KCl, at 8 GPa by PET-OMAD-S (machine-learned potential) (remark: without LO-TO splitting) → highest phonon wavenumber at q = 0 (without LO–TO splitting) 228 cm^-1 [observed: KCl (Fm-3m) at ambient pressure: highest zone-centre phonon = 145.4 cm⁻¹]
tetragonal TiAgAl2 (space group I-4m2) by SevenNet-0 (machine-learned potential) (remark: without LO-TO splitting) → highest phonon wavenumber at q = 0 (without LO–TO splitting) 284 cm^-1
tetragonal ordered Nb0.5Ta0.5W (space group P4/mmm) by PET-OMAD-S (machine-learned potential) (remark: without LO-TO splitting) → highest phonon wavenumber at q = 0 (without LO–TO splitting) 239 cm^-1
WC-type MoP, +1.5% biaxial strain in the (10-10) plane by PET-OMat-S (machine-learned potential) (remark: without LO-TO splitting) → highest phonon wavenumber at q = 0 (without LO–TO splitting) 389 cm^-1 [observed: unstrained MoP (P-6m2): highest zone-centre phonon = 409 cm⁻¹ (single crystal, Raman at room temperature)]